BaAl2GeS6 (space group P1, No. 1), mobile holes (h⁺) by r2SCAN + spin-orbit coupling → Seebeck coefficient at 600 K (doping 1e+18 per cm³) 750 μV/K, Seebeck coefficient at 600 K (doping 1e+19 per cm³) 552 μV/K, Seebeck coefficient at 600 K (doping 1e+20 per cm³) 355 μV/K, Seebeck coefficient at 600 K (doping 1e+21 per cm³) 164 μV/K
Ag2HgGeTe2S2 (space group Fmm2), electrons by HSE06 + spin-orbit coupling → highest power factor over relaxation time (with a coefficient of at least 100 microvolt per K, 300 K) 1.2 ×10¹⁰ W/(m K² s), highest power factor over relaxation time (with a coefficient of at least 100 microvolt per K, 600 K) 6.4 ×10¹⁰ W/(m K² s), highest power factor over relaxation time (with a coefficient of at least 100 microvolt per K, 900 K) 19 ×10¹⁰ W/(m K² s)
NbRhGe (space group F-43m, No. 216), T = 300 K by r2SCAN → frequency below which heat is carried in 100 nm grains (50%) 122 cm-1, frequency below which heat is carried in 100 nm grains (90%) 194 cm-1
PbSbO2Cl (space group Cmcm, No. 63), T = 300 K by r2SCAN → median free path (heat carriers) 5.4 nm, median speed (heat carriers) 1.8 km/s, median lifetime (heat carriers) 4.2 ps
olivine-type Mg2SnS4, T = 600 K by r2SCAN → lattice thermal conductivity 1.5 W/(m K), isotopically pure lattice thermal conductivity 1.5 W/(m K), lattice thermal conductivity in 100 nm grains 1.2 W/(m K), lattice thermal diffusivity 0.80 mm²/s, isochoric heat capacity 1.84 MJ/(m³ K), heat capacity weighted anharmonic linewidth percent of frequency 5.4
Ca2ZnBi2 (space group Cmc21, No. 36), mobile holes (h⁺) by HSE06 + spin-orbit coupling → highest power factor over relaxation time (300 K) 1.7 ×10¹⁰ W/(m K² s), highest power factor over relaxation time (600 K) 6.0 ×10¹⁰ W/(m K² s), highest power factor over relaxation time (900 K) 12 ×10¹⁰ W/(m K² s)
AgHgVO4 (space group C2) by r2SCAN → largest electrons' part of the Pockels coefficient 1.80 pm/V
α-PbO2-type GeO2 by HSE06 → electronic permittivity 3.95, refractive index 1.99, birefringence 0.047, reflectance below the gap 0.109, electronic polarisability 3.24 Å³ per formula unit; vs lab value: GeO2 (P42/mnm): electronic permittivity 4.1 (in the basal plane); GeO2 (amorphous): refractive index 1.607 (at 589 nm); GeO2 (hexagonal, P3121): size of the birefringence 0.04